Simulation summary

Compound & Space group & System & experiment & Method & Calculated band gap [eV] \\
\hline
GeSiTiZr & Pm & - & - & AM05 & 0.00 \\
NaCl-type CaTe & - & external pressure of 0.5 GPa & CaTe (Fm-3m) at ambient pressure: optical gap = 4.1 eV & HSE06+D3(BJ) & 2.36 \\
HfO$_2$ & P4$_2$/nmc & biaxially strained by +1.5% in the (001) plane & unstrained HfO2 (phase not stated): band gap = 5.6 eV & rVV10 & 4.37 \\
Na2LiAlH6 & Fm-3m & +1% uniaxial strain along [110] & - & HSE06@PBE & 3.71 \\
ThIrPb & P-62m & - & - & r2SCAN+rVV10 & 0.00 \\
Ba2BiTaO6 & I4/m & +2.4% uniaxial strain along [001], other dimensions held & Ba2BiTaO6 (R-3): band gap = 3.2 eV (film, 40 nm, optical absorption) & HSE06@PBE & 3.87 \\
ordered InSe$_{0.75}$S$_{0.25}$ & Pm & - & - & GW (G₀W₀@PBE) & 0.98 \\
CoGeNiSi & Pmn2$_1$ & under uniaxial strain of -0.75% in the [100] direction & - & rev-vdW-DF2 & 0.00 \\
MoN$_6$Zr$_5$ & P$\bar{6}$m2 & using the HfZr$_5$N$_6$ cell parameters & - & SCAN & 0.00 \\
rock-salt CaS & Fm-3m & - & band gap = 4.43 eV & GW (G₀W₀@PBE) & 4.20 \\
GePdTi & P$\bar{6}$2m & using the TiCoGe cell parameters & - & DFT (PBE) & 0.00 \\
As$_2$CrKO$_7$ & C2 & - & - & DFT (PBE) & 1.61 \\
CuZn & R-3m & - & CuZn (Pm-3m): band gap = 0 eV (metallic, no gap) & DFT (PBE) & 0.00 \\
ordered Nb$_{0.5}$Ta$_{0.5}$N & P$\bar{6}$m2 & - & - & WC & 0.00 \\
Sn2Si4CGe5 & Cm & at 2 GPa & - & DFT (PBEsol) & 0.00 \\
HfO$_4$Ta & P2$_1$/c & - & - & HSE06 hybrid DFT & 0.00 \\
h-BN & P63/mmc & -1.5% biaxial strain in the (0001) plane & unstrained BN (hexagonal, P63/mmc): band gap = 6.0 eV (direct) & GLLB-SC & 6.50 \\
anatase O$_2$Ti & - & biaxially strained by +3% in the (100) plane & unstrained O2Ti (anatase, I41/amd): band gap = 3.14 eV (powder, single-beam photoacoustic spectroscopy) & HSE06 hybrid DFT & 3.73 \\
Ba2MnMoO6 & Fm-3m & +1.5% biaxial strain in the (001) plane & - & HSE06 hybrid DFT & 0.25 \\
N$_4$Sn$_3$ & P31c & - & N4Sn3 (γ, spinel, Fd-3m): band gap = 1.6 eV (direct, approximate) & PBE0 & 2.24 \\
GaLuO$_3$ & C2/m & - & - & r2SCAN meta-GGA & 3.55 \\
Sn2Ge2SSe3 & Pm & at 3 GPa & - & rev-vdW-DF2 & 0.28 \\
Bi2Te2S & - & sheet, +1.2% uniaxial strain along a shortest lattice vector & - & HSE06 hybrid DFT & 1.43 \\
In6AlAs7 & Cm & -0.8% uniaxial strain along [100] & - & r2SCAN+D3(BJ) & 0.41 \\